Simulation summary

BiMg2VO6 (Cmcm) was studied in a hybrid's calculation of manganese's light (HSE06 ΔSCF on r2SCAN+U's structure, scaled to measurement), where its energy of Mn²⁺'s emission equals 1.494 eV.
Within a search for surface states (r2SCAN), wurtsalt ZrZnN2 (P3m1) (remark: a learned potential puts a cut that couldn't be used 0.15 J/m² lower) is found to have a theoretical reach of empty surface states into the gap of 0.15 eV, a theoretical reach of filled surface states into the gap of 0.00 eV and a theoretical part of the gap that surface states fill of 0.15 eV.
CaLaSn2 (Pmmn) was studied in r²SCAN, where its volume equals 31.4 Å³ per atom.
PdCo7Si16 (Fm-3m) was studied in r2SCAN, harmonic, where its lowest optical phonon at Γ (negative if imaginary) by r2SCAN equals 101 cm⁻¹, its highest phonon at Γ without the LO shift by r2SCAN equals 428 cm⁻¹, its lowest phonon among the waves that double the cell (negative if imaginary) by r2SCAN equals 76 cm⁻¹, its most imaginary phonon (negative, or 0 if there is none) by r2SCAN equals 0 cm⁻¹, its top of the phonon spectrum by r2SCAN equals 428 cm⁻¹ and its mean phonon frequency by r2SCAN equals 289 cm⁻¹.
Within the study of a defect (r2SCAN+rVV10, against HSE06's band edges), Cu(i) in CdHg2Te3 (Cc) is found to have a defect's formation energy in mid-gap, under the growth that favours it of 0.65 eV and an interstitial's formation energy in mid-gap, from its element of 0.65 eV.
Within r²SCAN, Ga3Mn5 (Cmmm) is found to have an energy of formation of -0.18 eV per atom.
Within r²SCAN, GaAu3Ca4 (Pmm2) is found to have an energy of formation of -0.75 eV per atom.
GeCl (R-3m) was studied in r²SCAN, where its volume equals 29.2 Å³ per atom.
Within r²SCAN, BaLiSb (Pnma) is found to have a bulk modulus of 31 GPa.
Bi3LaSe6 (P2_1/m) was studied in HSE06, where its theoretical least direct gap equals 1.61 eV.
Rb2SeS (P31m) was studied in r2SCAN+rVV10, where its shear modulus equals 8 GPa and its Young's modulus equals 21 GPa.
Within r²SCAN, CoLa3O7 (Cmcm) is found to have a density of 6.42 g/cm³, an energy above competing phases of 74 meV/atom and a cohesive energy of 6.11 eV/atom.
Within HSE06, orthorhombic gallium ferrite is found to have a net moment of 0.00 μB per atom. Measurements on it find a saturation moment per atom of 0.09 μB (orthorhombic Pc2_1n, ceramic, 5 K, vibrating sample magnetometry).
Sc16O15 (R-3m) was studied in r2SCAN+rVV10, where its density equals 4.56 g/cm³, its energy above competing phases equals 66 meV/atom, its cohesive energy equals 6.65 eV/atom and its states at Fermi level equals 0.47 per eV per atom.
He(i) in ZnRu2Sc3 (P4/mmm) was studied in r²SCAN, where its binding energy of one added He atom equals -2.11 eV, its volume that one added He atom takes up equals 9.7 Å³ and its change of the cell's net moment with one He atom added equals 0.00 μB.
The (121) facet of IrNiZr (Imma) (treated as non-magnetic) was studied in r²SCAN, where its surface energy equals 2.28 J/m².
Hg2GeO4 (Pnma) was studied in HSE06 with spin-orbit coupling where it matters, at 300 K, where its density-of-states mass of the electrons in HSE06 equals 0.22 mₑ.
Gallium dissolved at low concentration in Ti8CN7 (Fm-3m) was studied in r²SCAN, where its heat of solution of Ga equals 2.08 eV, its heat of solution of Ga at saturation equals 2.08 eV and its change of volume by one atom of Ga equals 0.4 Å³.
Within r²SCAN, Co3Ni2 (R-3m) is found to have a shear modulus of 105 GPa and a Young's modulus of 271 GPa.
Within r2SCAN+U, In2Co3O8 (C2/m) is found to have an energy of formation of -1.41 eV per atom.
Within r²SCAN, the (111) facet of L12 niobium trialuminide is found to have a surface energy of 0.86 J/m².
IrSb6O12 (R-3) was studied in r²SCAN, where its net moment equals 0.00 μB per atom.
Within HSE06, ordered In0.5GaAl0.5O3 (P-1) is found to have a net moment of 0.00 μB per atom.
β-GaS (P63/mmc) was studied in r2SCAN+D3, where its theoretical excess of a free layer's least direct gap over its band gap equals 0.45 eV, its depth of a free layer's highest filled level below the vacuum's equals 6.47 eV, its step in the vacuum level across a free layer equals 0.00 eV, its theoretical excess of a free layer's band gap over the crystal's equals 0.92 eV and its net moment of a free layer equals 0 μB per nm².